## C12H10Cl2HgN2O4 [P-1], at 1.5 GPa
HSE06+D3(BJ) results
remark: doubtful
hole effective mass (harmonic mean over directions): 1.721 m_0

## Au₄CoSn₂S₇ [C2, #5]
WC results
remark: not the ground state; doubtful: the result may owe much to the strain of another method's geometry
conduction-band effective mass: 4.64 m_0

## Si₃As₄ [P4̄3m, #215]
r2SCAN results
volume per atom: 21.6 Å^3/atom

## Pd2BiTe [P-6m2], -1.2% uniaxial strain along [1-100]
PBEsol results
near-Fermi-level density of states (DOS, window half-width ≈ 0.2 eV): 0.506 states/eV per atom
mean Fermi speed: 5.967 10⁵ m/s
E_strain: 0.543 meV atom⁻¹
σ (uniaxial, tension positive): -0.677 GPa

## RbLiZnTe₂ [I4̄m2, #119]
PET-OMAD-S (machine-learned potential) results
remark: without LO-TO splitting
highest-frequency Γ mode without LO–TO splitting: 337 cm^-1

## BeZn₂SeTe₂ [P3m1, #156]
r2SCAN results
conduction-band effective mass: 0.16 m_0

## Mg2FeH6 [Fm-3m], +6.75% shear strain between [110] and [001]
GW (G0W0 from PBE) results
computed band gap: 2.93 eV

## HfCoGe [Pnma], +4.5% biaxial strain in the (010) plane, other dimensions held
r2SCAN results
computed band gap: 0.00 eV

## In₆WO₁₂ [R3̄, #148], +2.4% strain applied along the [0001] axis
PBEsol results
volume per atom: 12.5 Å^3/atom
measured: unstrained In6WO12 (R-3): volume 12.19 Å³/atom (diffraction)

## Mn3P [I-4]
BEEF-vdW results
remark: doubtful: it includes the strain energy of another functional's geometry
heat of formation: -0.37 eV atom⁻¹

## CoNi₃Cu₂ [P3̄m1, #164]
PBEsol results
near-Fermi-level density of states (DOS, window half-width ≈ 0.4 eV): 1.102 states/eV per atom
spin polarization around the Fermi energy: -63.01 %
Voigt–Reuss–Hill shear modulus: 89.62 GPa
VRH Young's modulus: 235.0 GPa
C11: 365.5 GPa
C12: 147.0 GPa

## InGaPSb [P-4m2]
mBEEF results
heat of formation: -0.21 eV atom⁻¹

## CoNi₄ [Immm, #71]
PBEsol+DMFT results
computed band gap: 0.00 eV

## MgSiB₄ [P6/mmm, #191], same cell size and shape as MgAlB₄
r2SCAN results
mean nearest-neighbour (NN) spacing: 1.973 Å
avg. NN distance at the Si site (12 neighbors): 2.372 Å

## Rb₂WClI₂Br₃ [Fmm2, #42], +0.5% strain applied along the [100] axis
PBEsol results
near-Fermi-level density of states (DOS, window half-width ≈ 0.2 eV): 1.104 states/eV per atom
E_strain: 0.048 meV atom⁻¹
σ (uniaxial, tension positive): 0.068 GPa

## IrCoCu₂Al₆ [P3̄m1, #164], ordered, space group P3̄m1, 0% unlike pairs
r2SCAN results
near-Fermi-level density of states (DOS, window half-width ≈ 0.4 eV): 0.267 states/eV per atom
energy per atom referenced to the P3m1 atomic arrangement: -1.388 meV atom⁻¹